Simulation summary

| Formula | Space group | Case | Method | Result | observed |
|---|---|---|---|---|---|
| tetragonal Cs2SrV4O12 | P4/mmm, No. 123 | +3% uniaxial strain along [001], other dimensions held | MACE-MPA-0+D3(BJ) (machine-learned potential) | E_strained − E_unstrained 3.929 meV atom⁻¹; uniaxial tensile stress (negative in compression) 2.115 GPa | - |
| Ta2Al3C4 | P63/mmc | - | GGA-PBEsol | N(E) within ~0.4 eV of EF 0.135 states/eV per atom | - |
| tetragonal ZrGeN2 | P4/mmm, No. 123 | - | MACE-MPA-0 (machine-learned potential) | modulus of rigidity (Hill average) 48.85 GPa; modulus of elasticity (Hill average) 132.3 GPa; c11 302.8 GPa; c12 95.81 GPa; c13 86.12 GPa; c33 232.5 GPa | - |
| TaNbNi2Si4 | Pmmm | at 2.5 GPa | GGA-PBEsol | mean atomic volume 13.3 Å³/atom | - |
| Mg2LaTaO6 | R-3 | - | MACE-MPA-0+D3(BJ) (machine-learned potential) | formation energy from the elements -3.12 eV atom⁻¹ | - |
| BaSrHfZrO6 | P4/nmm | - | GGA-PBEsol | mean atomic volume 14.2 Å³/atom | - |
| rhombohedral MgMnC2O6 | R-3, No. 148 | - | GGA-PBEsol | c44 45.25 GPa; maximum local spin moment 4.165 μB; Poisson's ratio (Voigt–Reuss–Hill average) 0.290; longitudinal wave speed cL in a polycrystal 7.314 km/s; transverse elastic wave velocity in the polycrystal 3.974 km/s; Debye temperature from elastic constants 619.4 K | - |
| monoclinic TiNiGe2Si2 | C2, No. 5 | at 10 GPa | GGA-PBEsol | lattice parameter a 4.683 Å; b 7.844 Å; c-axis length 4.878 Å; ρ_calc 6.476 g/cm³; average distance from each atom to its closest neighbor 2.522 Å; minimum distance from Ti to its nearest neighbors 2.510 Å | - |
| beta-Si3N4 | P63/m | started as P63 | r²SCAN+D3(BJ) | ΔE relative to P63/m 0.00 meV atom⁻¹ | - |
| rhombohedral silver chromium diselenide (AgCrSe2) | R3m, No. 160 | +0.5% biaxial strain in the (0001) plane | PBE+U | maximum local spin moment 3.409 μB; E_strained − E_unstrained 0.273 meV atom⁻¹; mean in-plane normal stress in the tension-positive convention 0.416 GPa | unstrained AgCrSe2 (layered R3m, ordered Ag): ordered moment = 2.58 μB (for Cr, 1.5 K, neutron powder diffraction) |
| hexagonal close-packed nickel | - | at 4.5 GPa | AM05 | calculated energy gap 0.00 eV | Ni (Fm-3m) at ambient pressure: band gap = 0 eV (a metal, no gap) |
| orthorhombic ordered In0.25Al0.75 | Cmmm, No. 65 | - | GGA-PBEsol | K0 66 GPa | - |